Computed values

cubic calcium zirconate in Pm-3m, No. 221 by GW (G0W0 from LDA) => calculated minimum direct energy gap 5.541 eV
Ba3ZnP2O in P4/mmm by HSE06@PBE => calculated minimum direct energy gap 1.280 eV
α-quartz GeO2 in P3221, +2% biaxial strain in the (10-10) plane, other dimensions held by HSE06@PBE => calculated minimum direct energy gap 5.034 eV [experimental value: unstrained GeO2 (hexagonal, quartz type, P3121): band gap 6.6 eV]
TiZrO4 in Pmmn by GW (G0W0 from PBEsol) => calculated minimum direct energy gap 3.843 eV [experimental value: TiZrO4 (alloy, Pbcn): band gap 3.65 eV (diffuse reflectance at room temperature)]
tetragonal Ba2O9SrTi3 in P4mm, No. 99, +1.2% (001) biaxial strain by AM05 => calculated minimum direct energy gap 2.110 eV
AgScSTe in P1 by DFT-PBE => calculated minimum direct energy gap 1.284 eV
SnSiO4 in P2, +1.5% uniaxial strain along [100] by DFT-PBEsol => calculated minimum direct energy gap 2.154 eV
orthorhombic GeO6Si2 in C222, No. 21, +2% (100) biaxial strain by GLLB-SC => calculated minimum direct energy gap 7.716 eV
4H-zinc sulfide, initial symmetry P63mc, configuration 1 by HSE06@PBE => calculated minimum direct energy gap 3.184 eV [experimental value: band gap 3.85 eV (4H)]
SiC in P3m1, +3% uniaxial strain along [0001] by DFT-r2SCAN => calculated minimum direct energy gap 3.266 eV [experimental value: unstrained SiC (3C, F-43m): smallest direct gap 6.0 eV (298 K)]
monoclinic As3Cl3Cs4 in Cm, No. 8, +2% biaxial (001) strain at constant perpendicular cell length by HSE06@PBE => calculated minimum direct energy gap 1.032 eV
willemite-II silicon nitride by rSCAN => calculated minimum direct energy gap 4.963 eV [experimental value: Si3N4 (cubic spinel, Fd-3m): band gap 4.8 eV (powder, soft X-ray absorption and emission spectroscopy)]